When 2H-cuprous aluminate is calculated with r²SCAN+U, the bulk modulus is 185 GPa. In experiments on CuAlO2 (R-3m), the bulk modulus is 200 GPa (high-pressure X-ray diffraction).

When Ca$_6$HfO$_8$ [Fm$\bar{3}$m] is calculated with r²SCAN+rVV10, the density is 4.24 g/cm³, the energy above competing phases is 21 meV/atom and the cohesive energy is 6.25 eV/atom.

When Cs2Ni2CoSe4 [P-1] is calculated with DFT-HSE06, the largest atomic moment is 1.18 μB and the magnetisation is 0.04 T.

When Bi$_8$Se$_3$ [R$\bar{3}$m] is calculated with HSE06+D3, the net magnetic moment is 0.00 μB per atom.

We ran DFT-PBEsol on the (111) surface of TiBe [Pm-3m] and found that its surface energy is 2.79 J/m².

When Ca3AsCl3 [Pm-3m] is calculated with AFQMC on cohesion (with the RPA's size correction), the cohesive energy by AFQMC is 4.071 eV per atom and the share of the cohesive energy that comes from correlation is 26 %.

When chalcopyrite-type CuN$_2$P is calculated with DFT-r2SCAN, the shear modulus is 108 GPa and the Young's modulus is 279 GPa.

We ran r²SCAN+DMFT at 600 K with a fixed double counting, paramagnetic on Hf5CoSn3 [P63/mcm] and found that its paramagnet's gap by DMFT is 0.0 eV, its mass enhancement by DMFT is 1.06, its electronic heat capacity coefficient γ by DMFT, per formula unit is 19.7 mJ/(mol K²), its largest instantaneous local moment along one axis by DMFT is 1.39 μB and its paramagnet's largest lasting local moment along one axis by DMFT is 0.18 μB.

We ran DFT-r2SCAN on Ag$_2$HgS$_3$SeSi [Cm] and found that its electronic permittivity by r2SCAN is 7.26.

We ran isotropic Eliashberg theory in r²SCAN on C$_2$NbZr [R$\bar{3}$m] and found that its superconducting temperature by isotropic Eliashberg theory in r2SCAN is 6.6 K.

When BFe$_5$Si$_2$ [I4/mcm] is calculated with DFT-r2SCAN, the formation energy is -0.22 eV per atom.

When C$_3$Ta$_2$Ti [Immm] is calculated with r²SCAN+DMFT at 600 K with a fixed double counting, paramagnetic, the paramagnet's gap by DMFT is 0.0 eV, the mass enhancement by DMFT is 1.04, the electronic heat capacity coefficient γ by DMFT, per formula unit is 4.1 mJ/(mol K²), the largest instantaneous local moment along one axis by DMFT is 1.48 μB and the paramagnet's largest lasting local moment along one axis by DMFT is 0.05 μB.

When BaCaMoO$_6$Sr [F$\bar{4}$3m] is calculated with DFT-r2SCAN, the net magnetic moment is 0.00 μB per atom.

When SrNiH3 [Pm-3m] is calculated with DFT-r2SCAN, the bulk modulus is 88 GPa.

We ran DFT-r2SCAN on Mg$_2$O$_{15}$V$_8$ [C2/c] (remark: the magnetic order is undecided) and found that its largest atomic moment is 1.40 μB, its magnetisation is 0.66 T, its size of the spin polarisation at Fermi level is 100 % and its lead of parallel spins over the best other order is 1 meV per magnetic atom.

When the (011) surface of Fe3Al2Si4 [Cmcm] (no spin) is calculated with DFT-r2SCAN, the work function is 4.46 eV.